{"formula": "Cs2PdF3Br", "sg": "Amm2, orthorhombic", "xc": "TASK", "computed bandgap [eV]": 2.31}
{"formula": "BaSrZr2O6", "sg": "P4/mmm", "xc": "GGA-PBEsol", "calculated density [g/cm3]": 5.816, "avg. NN distance rNN [angstrom]": 2.243, "lattice parameter a [angstrom]": 4.158, "cell parameter along the c axis [angstrom]": 8.313, "⟨dNN⟩ (Zr site, 6-fold coordination) [angstrom]": 2.079}
{"formula": "IrPtRh4Ni2Al8", "sg": "Imm2, orthorhombic", "case": "-4.5% uniaxial deformation along [001], cell otherwise fixed", "xc": "r²SCAN", "remark": "doubtful", "strain energy per atom [meV/atom]": 32.63}
{"formula": "calcium tungsten manganese phosphide (CaWMnP2)", "sg": "I-4m2, tetragonal", "case": "[100] axis strained uniaxially by -1%", "xc": "GGA-PBEsol", "density of electronic states g(E) within roughly 0.2 eV on either side of the Fermi level [states/eV per atom]": 0.654, "degree of spin polarisation around EF [%]": -0.16, "highest spin moment of any atom [μB]": 2.286, "strain energy per atom [meV/atom]": 0.401, "uniaxial stress (tension positive) [GPa]": -0.856}
{"formula": "YbH4P2", "sg": "I4_1/amd, tetragonal", "xc": "HSE", "remark": "4f levels left out", "computed minimum vertical band gap [eV]": 2.936, "hole eff. mass (directional harmonic avg.) [m0]": 0.657}
{"formula": "TaGeW2Si2", "sg": "Amm2", "case": "at 10 GPa", "xc": "r²SCAN", "atomic volume [Å3/atom]": 14.4}
{"formula": "L10 FePt", "sg": "P4/mmm, tetragonal", "xc": "OFR2", "density of electronic states g(E) within roughly 0.2 eV on either side of the Fermi level [states/eV per atom]": 0.609, "mean Fermi speed [10⁵ m/s]": 5.318, "degree of spin polarisation around EF [%]": -39.22, "highest spin moment of any atom [μB]": 2.965, "measured": "ordered moment 2.8 μB (for Fe, by neutron diffraction, on a bulk sample)"}
{"formula": "tetragonal SrSnO3", "sg": "I4/mcm", "case": "+1.5% biaxial strain in the (001) plane", "xc": "HSE", "atomic volume [Å3/atom]": 13.5, "measured": "unstrained SrSnO3 (Pnma): volume 13.13 Å³/atom (diffraction)"}
{"formula": "Nb7Mo", "sg": "P4/mmm", "xc": "HSE", "density of electronic states g(E) within roughly 0.2 eV on either side of the Fermi level [states/eV per atom]": 0.982}
{"formula": "zinc hafnium zirconium nitride (Zn2HfZrN4)", "sg": "P2/m, monoclinic", "xc": "GGA-PBEsol", "bulk modulus B [GPa]": 207}
{"formula": "intermetallic Ca4HgSn2", "sg": "R-3m, rhombohedral", "xc": "PET-OMat-S (machine-learned potential)", "remark": "without LO-TO splitting", "highest optical phonon frequency at Γ [cm-1]": 168}
{"formula": "β-WC", "xc": "SevenNet-l3i5 (machine-learned potential)", "atomic volume [Å3/atom]": 10.6, "measured": "WC (P-6m2): volume 10.38 Å³/atom (diffraction)"}
{"formula": "titanium cadmium bromide (Ti2CdBr4)", "sg": "C2/m, monoclinic", "xc": "r²SCAN", "computed bandgap [eV]": 0.00}
{"formula": "C8H18N2S4", "sg": "C2/m, monoclinic", "xc": "rVV10", "E_form [eV per atom]": -0.16}
{"formula": "hafnium tin selenide (HfSn4Se10)", "sg": "P-3m1, trigonal", "case": "(0001) in-plane biaxial strain of +1%", "xc": "r2SCAN+D3(BJ)", "computed minimum vertical band gap [eV]": 1.260}
{"formula": "FeIrNiGa", "sg": "F-43m", "xc": "PBEsol+SOC", "net magnetization [μ_B/atom]": 0.88}
{"formula": "intermetallic NbCu3", "sg": "Fm-3m, cubic", "xc": "r²SCAN", "density of electronic states g(E) within roughly 0.2 eV on either side of the Fermi level [states/eV per atom]": 0.358, "mean Fermi speed [10⁵ m/s]": 4.215}
{"formula": "yttrium zinc nitride (Y2ZnN)", "sg": "Cmcm, orthorhombic", "xc": "GGA-PBEsol", "density of electronic states g(E) within roughly 0.2 eV on either side of the Fermi level [states/eV per atom]": 0.451}
{"formula": "intermetallic CoCuAgAl3", "sg": "I4/mmm, tetragonal", "xc": "PET-OMat-S (machine-learned potential)", "atomic volume [Å3/atom]": 13.7}
{"formula": "intermetallic TiGa3", "sg": "Pm-3m, cubic", "case": "at the lattice parameters of TiAl3", "xc": "MACE-MPA-0 (machine-learned potential)", "longitudinal sound velocity vl (polycrystalline) [km/s]": 5.142, "aggregate shear-wave velocity VS [km/s]": 2.718, "Debye temperature from elastic wave velocities [K]": 362.6}
{"formula": "intermetallic Pd7Ag", "sg": "Fm-3m, cubic", "xc": "HSE", "VRH Poisson's ratio": 0.414, "longitudinal sound velocity vl (polycrystalline) [km/s]": 4.141, "aggregate shear-wave velocity VS [km/s]": 1.587, "Debye temperature from elastic wave velocities [K]": 216.1}
{"formula": "intermetallic WRu4Al3", "sg": "I4/mmm, tetragonal", "xc": "WC", "density of electronic states g(E) within roughly 0.2 eV on either side of the Fermi level [states/eV per atom]": 0.342}
{"formula": "LiMgPdSn", "sg": "F-43m", "xc": "PET-OMat-S (machine-learned potential)", "atomic volume [Å3/atom]": 17.2, "measured": "volume 16.54 Å³/atom (diffraction)"}
{"formula": "Sr4Mg4SnSb3", "sg": "Pm", "xc": "PET-OMAD-S (machine-learned potential)", "atomic volume [Å3/atom]": 28.8}